Formula  Symmetry  System  Theory  Remark  Result  experiment
orthorhombic boron nitride  Fmm2  (010) biaxial strain, ε$_∥$ = +1%, ε$_⊥$ = 0  LDA (VWN)  -  calculated minimum direct energy gap 4.289 eV  BN (hexagonal (h-BN), P63/mmc): smallest direct gap 6.45 eV (film, doped, 300 K, photocurrent excitation spectroscopy)
hexagonal close-packed lanthanum  -  (10$\bar{1}$0) biaxial strain, ε$_∥$ = -2.25%, ε$_⊥$ = 0  PBE  doubtful  average v$_F$ 3.029 10⁵ m/s  -
Ta2TiC3  P-3m1  -  SevenNet-0 (machine-learned potential)  -  V/N 10.9 A^3/atom  -
NiCuAl  P3m1  -  r²SCAN  -  lowest zone-center optical phonon frequency (negative if imaginary) 109.4 cm⁻¹  -
rock-salt hafnium nitride  -  -  revPBE  -  electronic density of states near the Fermi level (within about 0.2 eV) 0.302 states/eV per atom; average v$_F$ 10.96 10⁵ m/s  -
B2 YAu  -  -  PBEsol  -  V/N 22.4 A^3/atom  volume 22.54 Å³/atom (diffraction)
rhombohedral ordered Sc$_{0.5}$Ga$_{0.5}$N  R$\bar{3}$m  -  PBEsol  -  bulk modulus K 219 GPa  -
wurtzite AlN  P63mc  -  PBEsol  -  Voigt–Reuss–Hill shear modulus 119.3 GPa; Hill-averaged Young's modulus 299.0 GPa; elastic stiffness c11 380.0 GPa; elastic stiffness c12 137.3 GPa; elastic stiffness c13 107.2 GPa  shear modulus 130.8 GPa, Young's modulus 320 GPa (ceramic, hot isostatically pressed), C11 410 GPa (wurtzite, 300 K), C12 148.5 GPa (single crystal, 300 K), C13 98.9 GPa (single crystal, ultrasonic pulse-echo)
hexagonal nickel antimonide  -  -  WC  -  V/N 17.0 A^3/atom  volume 17.28 Å³/atom (diffraction)
cubic LaZn  Pm$\bar{3}$m  -  PBEsol  -  V/N 25.1 A^3/atom  volume 26.37 Å³/atom (diffraction)
cubic SrTl  Pm$\bar{3}$m  -  PBEsol  -  V/N 32.3 A^3/atom  volume 32.58 Å³/atom (diffraction)
cubic ordered Zr$_{0.75}$Hf$_{0.25}$  Pm$\bar{3}$m  -  revPBE  -  calculated band-gap energy 0.00 eV  -